{"formula": "Ba2Sr2BeO5", "sg": "C2/m", "xc": "r2SCAN", "V/N [Å3/atom]": 16.4}
{"formula": "In3C2F", "sg": "Pnma", "xc": "r2SCAN", "V/N [Å3/atom]": 22.2}
{"formula": "Zn3O2", "sg": "P-4m2", "xc": "r2SCAN", "V/N [Å3/atom]": 12.4}
{"formula": "scheelite-type calcium molybdate", "xc": "r2SCAN", "V/N [Å3/atom]": 12.9, "experimental value": "volume 12.99 Å³/atom (298 K, diffraction)"}
{"formula": "Sm5Co7BH9", "sg": "P4/nmm", "xc": "revTPSS", "V/N [Å3/atom]": 11.9}
{"formula": "AcCoO3", "sg": "Ibam", "xc": "r2SCAN+U", "V/N [Å3/atom]": 12.4}
{"formula": "MgNiFe2Mo2O8", "sg": "C2/m", "xc": "r2SCAN+U", "V/N [Å3/atom]": 11.2}
{"formula": "AgGeF3", "sg": "P21/c", "xc": "r2SCAN+rVV10", "V/N [Å3/atom]": 15.6}
{"formula": "LuAl3O6", "sg": "Pna21", "xc": "r2SCAN", "V/N [Å3/atom]": 10.1}
{"formula": "ZnMnO2", "sg": "Pca21", "xc": "r2SCAN+U", "V/N [Å3/atom]": 12.6}
{"formula": "BaLaNbO5", "sg": "Pna21", "xc": "r2SCAN", "V/N [Å3/atom]": 14.6}
{"formula": "CdTeO2F2", "sg": "I41md", "xc": "r2SCANh", "V/N [Å3/atom]": 15.6}
{"formula": "Ni3Mo2N4", "sg": "C2/m", "xc": "r2SCAN", "V/N [Å3/atom]": 9.7}
{"formula": "YScHfSe5", "sg": "Cmc21", "xc": "r2SCAN+rVV10", "V/N [Å3/atom]": 24.2}
{"formula": "ZrV6O8", "sg": "I-42m", "xc": "r2SCAN+U", "V/N [Å3/atom]": 10.9}
{"formula": "thorium monocarbide", "sg": "Cm", "xc": "r2SCAN", "V/N [Å3/atom]": 19.2, "experimental value": "ThC (Fm-3m): volume 24.46 Å³/atom (diffraction)"}